When tetragonal Cr8Ir (space group I4/mmm) (+3% [001] uniaxial strain, lateral dimensions fixed) is calculated with r2SCAN (remark: doubtful), the E_strain is 16.36 meV/atom. We ran PBEsol on orthorhombic N5Ta3 (space group Cmcm) (+3% [100] uniaxial strain, lateral dimensions fixed) and found that its average electron effective mass is 0.40 mₑ. We ran PET-OMAD-S (machine-learned potential) on tetragonal IrLa2O5 (space group I4/m) (pressurized to 7.5 GPa) and found that its cell volume per atom is 14.0 Å3/atom. We ran r2SCAN on trigonal HfSi2Zr2 (space group P3m1) and found that its ΔHf is -0.27 eV per atom. When trigonal PSb2Y3 (space group P-3m1) is calculated with AM05 (remark: without LO-TO splitting), the maximum zone-center phonon frequency (no LO-TO splitting) is 264 cm⁻¹. We ran HSE06 on orthorhombic O6Pb2ScTa (space group Pmm2) (in the Pb2FeTaO6 lattice) and found that its calculated Eg^dir is 3.774 eV. When monoclinic C3Hf2Nb2 (space group C2/m) is calculated with r2SCAN, the cell volume per atom is 13.4 Å3/atom. We ran v2-sregTM on cubic Ni3Sn (space group Fm-3m) (pressurized to 8 GPa) and found that its calculated band gap Eg is 0.00 eV. Experiment gives Ni3Sn (P63/mmc) at ambient pressure a band gap of 0 eV (a metal, no gap). When Y3Pt4As4 (space group Immm) is calculated with r²SCAN+rVV10, the ΔHf is -1.10 eV per atom. When trigonal B5GaP6 (space group P3m1) is calculated with HSEsol, the calculated band gap Eg is 0.00 eV. When trigonal S8TiVZr2 (space group P-3m1) (pressurized to 1 GPa) is calculated with HSE06+D3(BJ), the magnetization M is 0.09 Bohr magnetons per atom. We ran PBEsol on tetragonal Cl3CuRb2 (space group I4/mmm) and found that its cell volume per atom is 29.2 Å3/atom. When L12 AuNi3 is calculated with PBEsol (remark: without LO-TO splitting), the maximum zone-center phonon frequency (no LO-TO splitting) is 256 cm⁻¹. We ran SevenNet-0 (machine-learned potential) on cubic CaFe7O12 (space group Im-3) (remark: not the ground state) and found that its elastic modulus C11 is 79.01 GPa, its elastic modulus C12 is 149.6 GPa and its elastic modulus C44 is 68.70 GPa. When orthorhombic Ge4HfPt4Zr2 (space group Immm) is calculated with HSE06 (remark: doubtful: the average over energy may be far from the value at the Fermi level itself, and can even change the other way), the D(E) averaged from about 0.4 eV below to about 0.4 eV above EF is 0.221 states/eV per atom. When tetragonal Ca2LuNi7P3 (space group I-4m2) is calculated with PBEsol, the cell volume per atom is 14.2 Å3/atom.